Computed values

| formula | symmetry | functional | result | lab value |
|---|---|---|---|---|
| LiMn2F6 | C2, #5 | DFT-HSE06 | calculated band gap Eg 2.49 eV | - |
| KMgH9C2O10 | P-1 | DFT-r2SCAN | ΔE(VB1–VB2) 0.21 eV | - |
| L12 ZrPt3 | - | DFT-r2SCAN | elastic stiffness constant C11 360 GPa; elastic stiffness constant C12 183 GPa; elastic stiffness constant C44 129 GPa | - |
| ZrPt2In7 | I4/mmm, #139 | DFT-r2SCAN | elastic stiffness constant C11 151 GPa; elastic stiffness constant C12 60.9 GPa; elastic stiffness constant C13 74.5 GPa; elastic stiffness constant C33 151 GPa; elastic stiffness constant C44 36.5 GPa; elastic stiffness constant C66 34.0 GPa | - |
| LiAgI2Br6 | P-1, #2 | r2SCAN+rVV10 | closest Ag–Br contact distance 2.49 Å; closest Li–Br contact distance 2.61 Å; closest I–Br contact distance 2.62 Å | - |
| Ba3In2As4 | Pnnm | r2SCAN+rVV10 | ΔE(VB1–VB2) 0.13 eV | - |
| TlLaP2S6 | P21/c, #14 | r2SCAN+rVV10 shifted to the HSE06 gap | n∞ 2.45; ε_inf 6.00; index of refraction at 589 nm 2.58; birefringence Δn at long wavelengths 0.113; birefringence value (Δn) at λ = 589 nm 0.127; Abbe coefficient 15 | - |
| CaV2O6 | C2/c | DFT-r2SCAN | elastic stiffness constant C46 -3.4 GPa | - |
| Ag6F5 | C2/m | DFT-r2SCAN | electron occupation of the 4d subshell per silver atom 9.9; occupied Ag 4d band center relative to the Fermi level -2.66 eV; electron occupation of the 2p subshell per fluorine atom 5.7; occupied F 2p band center relative to the Fermi level -4.52 eV | - |
| Ca2ZrTiGe2O10 | P-1, #2 | DFT-r2SCAN | elastic stiffness constant C45 13.0 GPa; elastic stiffness constant C46 8.7 GPa; elastic stiffness constant C56 9.4 GPa | - |
| Ca2MnPt4Ga3 | P-4m2, #115 | DFT-r2SCAN | B0 116 GPa | - |
| MnBPO4(OH)2 | P3121 | r2SCAN+U | effective mass of conduction electrons within the a–b plane 0.56 mₑ; effective mass of electrons along the crystallographic c axis 0.57 mₑ | - |
| BaScPt2Zn | I-4m2, #119 | DFT-r2SCAN | reflectivity at 450 nm 40 %; reflectivity at 550 nm 39 %; reflectivity at 633 nm 53 %; reflectivity at 650 nm 54 % | - |
| AuSi2As4 | I-42m, #121 | DFT-r2SCAN | ε″ (interband, 3 eV) 11; ε″ (interband, 5 eV) 13 | - |
| CsKNaSb | P-3m1 | r2SCAN+rVV10 | average volume of cesium atoms by Bader partitioning 43.1 Å^3; average volume of potassium atoms by Bader partitioning 26.0 Å^3; average volume of sodium atoms by Bader partitioning 14.3 Å^3; average volume of antimony atoms by Bader partitioning 76.8 Å^3 | - |
| Ca2ZnZrS5 | Cmc21, #36 | DFT-r2SCAN | electron density-of-states effective mass 1.2 mₑ; NC (300 K) 3.4e+19 cm^-3; E_CB2 − E_CB1 0.15 eV; hole effective mass 0.65 mₑ; hole DOS effective mass 0.71 mₑ; valence band effective density of states Nv at 300 K 1.5e+19 cm^-3 | - |
| Y2ZrAs3 | I4/mmm, #139 | DFT-r2SCAN | average volume of yttrium atoms by Bader partitioning 15.1 Å^3; average volume of zirconium atoms by Bader partitioning 15.5 Å^3; average volume of arsenic atoms by Bader partitioning 30.8 Å^3 | - |
| SrSi | Cmcm | DFT-r2SCAN | ε″ (interband, 0.5 eV) 14; ε″ (interband, 0.75 eV) 9.2; ε″ (interband, 1 eV) 5.1; ε″ (interband, 1.25 eV) 6.5; ε″ (interband, 1.5 eV) 6.1; ε″ (interband, 2 eV) 8.4 | - |
| Mg2CuAuAs2 | Pm, #6 | DFT-r2SCAN | ħω_p 0.67 eV; rms electron group velocity at EF 3.61 ×10⁵ m/s; product of resistivity and mean free path 422 ×10⁻¹⁶ Ω m²; lowest plasma frequency ωp 0.58 eV; ħω_p (max) 0.79 eV; ρ × λ (best axis) 340 ×10⁻¹⁶ Ω m² | - |
| Pt4Cu3 | R3 | DFT-r2SCAN | density of states at the Fermi level 0.83 per eV per atom | - |
| KVO(SO4)2 | P212121 | DFT-r2SCAN | ⟨q_Bader⟩(K) 0.92 e; ⟨q_Bader⟩(V) 2.34 e; ⟨q_Bader⟩(S) 4.07 e; ⟨q_Bader⟩(O) -1.27 e | - |
| FeSb4O12 | P1, #1 | r2SCAN+U | maximum local spin magnetic moment μ_spin within a sphere 3.92 μB | - |
| CaBi2 | Cmcm, #63 | r2SCAN+rVV10 | volume per atom 30.6 Å³ per atom | volume = 30.82 Å³/atom (diffraction) |
| Y2ScRhAl3Ge2 | Amm2, #38 | DFT-r2SCAN | ε″ (interband, 3 eV) 16; ε″ (interband, 5 eV) 8.9 | - |